Calculated properties

stannite CZTSe, -0.8% biaxial strain in the (110) plane | PBEsol | volume per atom: 22.5 Å^3/atom [experiment: unstrained Cu2ZnSnSe4 (I-42m): volume 22.93 Å³/atom (diffraction)]
sillimanite (Al₂SiO₅) [Pnma, No. 62], +1% uniaxial strain along [001] | PET-MAD-S 1.6 (machine-learned potential) | volume per atom: 10.4 Å^3/atom [experiment: unstrained Al2SiO5 (Pnma): volume 10.37 Å³/atom (diffraction)]
InAl₃O₆ [R3, No. 146], -2% biaxial strain in the (0001) plane | MACE-MPA-0 (machine-learned potential) | volume per atom: 9.4 Å^3/atom
B2 sodium iodide | PW91 | volume per atom: 32.6 Å^3/atom [experiment: NaI (Fm-3m): volume 33.90 Å³/atom (diffraction)]
LiAg₃H₄F₈ [R3̄m, No. 166], at 3 GPa | LDA | volume per atom: 11.0 Å^3/atom
FePt2Ni [P4/mmm] | SevenNet-l3i5 (machine-learned potential) | volume per atom: 13.2 Å^3/atom
W₂Ti₂S₃Se₅ [P3m1, No. 156] | GFN1-xTB (tight binding) | volume per atom: 18.0 Å^3/atom
MnVAs₂Br₂ [Pm, No. 6] | PBEsol | volume per atom: 20.1 Å^3/atom
V₃Re [P4/mmm, No. 123] | PET-OMat-S (machine-learned potential) | volume per atom: 13.7 Å^3/atom
K₂CuGaCl₆ [Fm3̄m, No. 225] | SevenNet-0 (machine-learned potential) | volume per atom: 24.2 Å^3/atom
vacancy-ordered double perovskite cesium hexachlorotungstate(IV) | BLYP | volume per atom: 35.5 Å^3/atom [experiment: volume 29.87 Å³/atom (293 K, diffraction)]
AuCuSn2 [P-3m1], -3% uniaxial strain along [0001] | PBEsol | volume per atom: 20.0 Å^3/atom
CaHfCd₄Sb₄ [P2/m, No. 10] | PBEsol | volume per atom: 26.2 Å^3/atom
NaLi₇O₄ [Cm, No. 8] | PBEsol | volume per atom: 8.9 Å^3/atom
NaMgCoF₆ [C2, No. 5] | PBE+U | volume per atom: 12.2 Å^3/atom
Y₃TlZnP₄ [P4̄3m, No. 215], at 2 GPa | BLYP | volume per atom: 30.4 Å^3/atom
BaMgF2I2 [Cm] | PBE | volume per atom: 28.7 Å^3/atom
Ag₃HBr₂ [P3̄m1, No. 164] | RPBE | volume per atom: 21.0 Å^3/atom
HfZrNb₂Si₄ [Pmmm, No. 47], at 3 GPa | PET-OMat-S (machine-learned potential) | volume per atom: 16.6 Å^3/atom
MnP-type nickel germanide, -1% biaxial strain in the (010) plane | MACE-MPA-0 (machine-learned potential) | volume per atom: 13.7 Å^3/atom [experiment: unstrained NiGe (Pnma): volume 13.40 Å³/atom (diffraction)]
α-silicon nitride, +0.5% biaxial strain in the (0001) plane | PBE | volume per atom: 10.8 Å^3/atom [experiment: unstrained Si3N4 (P31c): volume 10.49 Å³/atom (diffraction)]
EuGaAl₃ [I4̄m2, No. 119], +2% biaxial strain in the (001) plane | PBEsol | volume per atom: 20.8 Å^3/atom
GeBiGa₃Te₇ [P3m1, No. 156], -0.75% biaxial strain in the (0001) plane | r²SCAN+rVV10 | volume per atom: 28.4 Å^3/atom
cinnabar-type mercury selenide [P3₁21, No. 152] | PBEsol | volume per atom: 25.4 Å^3/atom [experiment: HgSe (F-43m): volume 28.07 Å³/atom (diffraction)]
rock-salt AgCl [Fm-3m], +1% biaxial strain in the (001) plane | GFN1-xTB (tight binding) | volume per atom: 22.0 Å^3/atom [experiment: unstrained AgCl (Fm-3m): volume 21.33 Å³/atom (diffraction)]
NbWSSe₃ [P3m1, No. 156], +2% biaxial strain in the (0001) plane | r²SCAN+D3(BJ) | volume per atom: 21.3 Å^3/atom
Sr3HfZr2O9 [P4/mmm], -1% uniaxial strain along [001] | PET-OMat-S (machine-learned potential) | volume per atom: 14.3 Å^3/atom
B2 rubidium bromide | TPSS | volume per atom: 37.0 Å^3/atom [experiment: RbBr (Fm-3m): volume 40.65 Å³/atom (diffraction)]
B1 scandium monoselenide, +1.6% uniaxial strain along [111] | PBE | volume per atom: 20.7 Å^3/atom [experiment: unstrained ScSe (Fm-3m): volume 20.09 Å³/atom (diffraction)]
WMo₂ [Fmmm, No. 69], -1% uniaxial strain along [010] | EAM (force field) | volume per atom: 15.7 Å^3/atom
GeIn₂S₂Te₂ [I4̄m2, No. 119] | PBEsol | volume per atom: 24.8 Å^3/atom
Cs₂MoNaF₆ [Fm3̄m, No. 225] | MACE-MPA-0 (machine-learned potential) | volume per atom: 18.7 Å^3/atom